How well do first-principles methods describe BaNpO2(PO4)·H2O (P21/c)?

Volume. Calculations give 13.06 Å³/atom with r²SCAN+U and 13.04 Å³/atom with DFT (r2SCAN). Measurements give 13.16 Å³/atom (diffraction).